crystal  space group  case  functional  remark  result  observed
Y3Sc4N7  Cm  -3% biaxial strain in the (001) plane  PBE  -  strain energy per atom 31.77 meV per atom; ⟨σ_∥⟩ (tension positive) -13.45 GPa  -
Pd₃Nb₂Te₈  Pbam  -  PBE  -  average volume per atom 28.9 Å3/atom  -
Pb₃Zr₂HfO₉  Amm2  -  PBE+U  doubtful  reciprocal of the direction-averaged inverse hole effective mass 0.601 m_e  -
Rb2FeAs2O7  Cc  -  PBE+U  -  net spin moment 0.00 Bohr magnetons per atom  -
InLuO₃  P3m1  -  PBE  -  calculated VBM–CBM gap 1.78 eV  -
RhPt2Ni  P3m1  -  PBEsol  -  formation energy per atom 0.05 eV per atom  -
cubic BaTiO3  Pm-3m  -  PBE  -  ρ 5.954 g/cc; mean nearest-neighbor separation 2.177 Å; unit cell dimension a 4.022 Å; ⟨d_NN⟩ (Ti site, 6-fold coordination) 2.011 Å  density = 6.02 g/cm³ (cubic), a = 4.01 Å (cubic perovskite)
AgIn  Imma  -  PBEsol  -  DOS within ~0.2 eV of E_F 0.319 states/eV per atom; Fermi-surface average of v_F 10.66 10⁵ m/s  -
ordered GeTe₀.₅S₀.₅  P4/mmm  -  PET-OMat-S (machine-learned potential)  -  bulk modulus 52 GPa  -
matlockite-type BaFCl  -  at a pressure of 1.5 GPa  PBE  -  reciprocal of the direction-averaged inverse hole effective mass 1.582 m_e  -
K₂TaAsO₆  Fm3̄m  -  PBEsol  doubtful: it includes the strain energy of another functional's geometry  formation energy per atom -2.08 eV per atom  -
PbFCl  P6₃/mmc  uniaxially strained by -0.5% along [0001]  SCAN  -  average volume per atom 20.5 Å3/atom  unstrained PbFCl (P4/nmm): volume = 20.32 Å³/atom (diffraction)
Nb₂TiWO₈  Cm  -  PBEsol  -  ⟨d_NN⟩ (W site, 6-fold coordination) 2.017 Å  -
PdCd2Al  Pm  -  PBE  -  DOS within ~0.2 eV of E_F 0.357 states/eV per atom  -
CuInS₂  P6₃/mmc  -  SevenNet-0 (machine-learned potential)  -  lowest zone-centre optic mode frequency (negative when imaginary) 15.42 cm^-1  -
CdMnAsCl  P3m1  at the lattice parameters of CdZnAsCl  LDA  -  net spin moment 1.24 Bohr magnetons per atom  -
berndtite (SnS₂)  P3̄m1  -  PBEsol+D3(BJ)  -  lowest zone-centre optic mode frequency (negative when imaginary) 211.7 cm^-1  -
Ti₃Fe₅  Im3̄m  -  PW91  -  calculated VBM–CBM gap 0.00 eV  -
GeSi2N4  P21/m  +2% biaxial strain in the (001) plane  LDA  -  longest Si–neighbour distance in the first coordination sphere 1.766 Å; lattice strain Δd/d_0 of the (001) planes -1.539 %  -
Fe₂Co₂PdNi₃  Pmm2  -  MS2  -  net spin moment 1.44 Bohr magnetons per atom  -
Pb₂MgFeO₄  Pmmm  -  PBE  -  DOS within ~0.2 eV of E_F 0.237 states/eV per atom; DOS spin polarization near E_F -46.10 %; largest local magnetic moment (spin contribution) 2.941 Bohr magnetons  -
B2 ScAl  Pm3̄m  -  PBE  -  DOS within ~0.2 eV of E_F 0.426 states/eV per atom; Fermi-surface average of v_F 4.605 10⁵ m/s  -
ordered Ba₀.₅Sr₀.₅HfO₃  P4/mmm  -  r²SCAN+rVV10  -  calculated VBM–CBM gap 4.15 eV  -
NaNbS₂  P6₃/mmc  +3% biaxial strain parallel to (101̄0), zero out-of-plane strain  PBE  -  calculated lowest direct bandgap 1.147 eV  -